Simulation summary

Experiment gives Mg2Au (Pnma) a volume of 19.01 Å³/atom (diffraction). When Mg2Au (C2/m) is calculated with PET-MAD-S 1.6 (machine-learned potential), the volume is 18.5 Å^3/atom.
We ran DFT-PBEsol on TiNbNi$_{2}$Si$_{4}$ (P4mm) and found that its volume is 13.3 Å^3/atom.
When RuIr$_{3}$Co (C2/m) is calculated with DFT-PBEsol, the volume is 13.3 Å^3/atom.
When MnCo$_{3}$ (R-3m) is calculated with MEAM (force field), the volume is 11.2 Å^3/atom.
When Re$_{2}$SSe$_{3}$ (P-1) is calculated with PET-MAD-S 1.6+D3(BJ) (machine-learned potential), the volume is 20.4 Å^3/atom.
In the lab, BiF3 (Fm-3m) shows a volume of 12.10 Å³/atom (295 K, diffraction). We ran DFT-HSE06 on BiF3 (Pnma) and found that its volume is 14.6 Å^3/atom.
We ran DFT-r2SCAN on Ti$_{3}$InN (C2/m) and found that its volume is 15.0 Å^3/atom.
We ran DFT-PBEsol on CsK$_{3}$Na$_{4}$Se$_{2}$Te$_{2}$ (I4mm) and found that its volume is 32.4 Å^3/atom.